[r2SCAN+D3(BJ)] Bi₃Se₄ (R-3m, rhombohedral): volume = 29 Å³/atom [lab value: volume 29.67 Å³/atom (diffraction)]
[r2SCAN+SOC] TiPd5Cu2 (I4/mmm), (100) surface, 9.8 Å film: work function = 4.6 eV
[DFT-LDA] InCaBr₃, thin film exposing the (010) face, about 14 Å thick, with Ag for the outermost In: ionization potential = 6.3 eV
[r2SCAN meta-GGA] MgB₄ (Pnma, orthorhombic), Sb substituting for Mg, 12.5% Sb: lattice constant a = 5.461 Å, lattice constant b = 4.403 Å, lattice constant c = 7.578 Å, mean distance from the doped site to its 5 nearest neighbours = 2.515 Å, change in volume per atom = 2.543 %
[HSE06 hybrid DFT] Zn2Si2P3As (C2): calculated widest gap near the Fermi level = 1.918 eV, calculated gap between filled and empty levels = 1.918 eV
[GGA-PBEsol] In₄BaSb₂ (C2/m, monoclinic), neutral Sb self-interstitial, 28-atom cell (remark: doubtful: the result may have an error that comes from the set-up or the analysis): largest shift of a host atom = 2.796 Å
[GGA-PBEsol] Al₃Ga₂As₃Sb₂ (100) (I-4m2, tetragonal), 8.3 Å film: ionization potential = 4.8 eV
[r2SCAN meta-GGA] Ga₄PdSc₅ (P4/mmm, tetragonal), neutral Ga monovacancy (8-fold site), 40-atom cell: mean outward shift of the defect site's first shell of neighbours = -0.063 Å, largest shift of a host atom = 0.091 Å
[r2SCAN meta-GGA] CuAuPd₄ (110) (P4/mmm, tetragonal), 11.7 Å film: work function = 5.1 eV
[r2SCAN+SOC] MgLa2P2 (P4/mbm), (100) surface, 11.5 Å film: density of states within about 0.2 eV of the Fermi level = 0.354 states/eV per atom
[HSE06 hybrid DFT] rock-salt CrN (Fm-3m), Pd substituting for Cr, 1 in 16 (remark: not the ground state): density of states within about 0.4 eV of the Fermi level = 0.041 states/eV per atom, spin polarisation near the Fermi level = 79.72 %, largest spin moment on one atom = 2.720 μB
[HSE06 hybrid DFT] ilmenite SnCdO₃ (R-3, rhombohedral), Zr substituting for Sn, 12.5% Zr: lattice constant a = 5.474 Å, lattice constant c = 15.06 Å, mean distance from the doped site to its 6 nearest neighbours = 2.107 Å, change in volume per atom = 0.312 %
[GGA-PBEsol] TiMoCu (P4/nmm), (100) surface, 4.7 Å film: work function = 3.9 eV
[PET-OMat-S (machine-learned potential)] AuVTi₂ (P4₂/mmc, tetragonal), neutral vanadium-on-Ti antisite, 32-atom cell, from the pure elements: formation energy = 0.4 eV
[mBEEF] Ta2NbP3, (10-10) film, about 10 Å thick ({11-20} on the underlying hexagonal axes), with W for the outermost Ta: work function = 4.4 eV
[HSE06 hybrid DFT] Ga₂Ti (001) (I4₁/amd, tetragonal), 6.0 Å film: calculated band gap = 0.0 eV